First-principles data

HSE03 predicts that pyrochlore Sb<sub>2</sub>Mn<sub>2</sub>O<sub>7</sub> (remark: not the ground state) has a computed band gap of 0.97 eV.

HSEsol gives lead titanate (space group Pm-3m, no. 221) (with the lattice vectors of PbSnO<sub>3</sub>) a computed band gap of 2.79 eV.

HSE06@PBE gives gallium nitride (+3% (0001) biaxial strain) a computed band gap of 2.48 eV. In the lab, unstrained GaN (P63mc) shows a band gap of 3.39 eV (300 K).

HSE06@PBE predicts that SnGe2Si3N8 (space group Pm) has a computed band gap of 4.04 eV.

GW (G0W0@PBE) predicts that cubic strontium stannate (space group Pm-3m, no. 221) has a computed band gap of 2.97 eV. As measured, SrSnO3 (perovskite, Pnma) has an optical gap of 4.06 eV.

HSE06@PBE predicts that Zr<sub>7</sub>P<sub>4</sub>O<sub>8</sub> (space group P-1, no. 2) (uniaxial ε_[010] = +1.5%, ε<sub>⊥</sub> = 0) has a computed band gap of 1.38 eV.

DFT-PBE predicts that lead sulfate (space group Pmn2<sub>1</sub>, no. 31) has a computed band gap of 4.08 eV.

GLLB-SC predicts that SiGe<sub>2</sub>N<sub>4</sub> (space group P2<sub>1</sub>/m, no. 11) (at a pressure of 8 GPa) has a computed band gap of 5.18 eV.

DFT-PBEsol gives the lanthanum gallium nitride La<sub>4</sub>Ga<sub>2</sub>N<sub>5</sub> (space group C2/m, no. 12) a computed band gap of 0.00 eV.

GW (G0W0@PBE) gives lithium indium telluride (space group I4/mcm, no. 140) a computed band gap of 1.06 eV. In experiments on LiInTe2 (tetragonal, I-42d), the band gap is 1.5 eV (direct).

DFT-HSE06 gives scandium niobate (space group Pmn2<sub>1</sub>, no. 31) (uniaxial strain ∥ [001]: -3%) a computed band gap of 3.75 eV. Experiment gives unstrained ScNbO4 (monoclinic wolframite-type, P2/c) a band gap of 4.8 eV (powder, UV-vis diffuse reflectance).

DFT-PBEsol predicts that L12 AlPt<sub>3</sub> (with the lattice vectors of FePt<sub>3</sub>) has a computed band gap of 0.00 eV.